When hexagonal Gd<sub>2</sub>O<sub>2</sub>S (P-3m1) is calculated with r2SCAN, the mean atomic volume is 17.2 A^3/atom. Measurements on it find a volume of 17.12 Å³/atom (diffraction).
When a (110)-oriented surface of columbite MgNb<sub>2</sub>O<sub>6</sub> is calculated with r2SCAN, the surface formation energy is 1.12 J/m².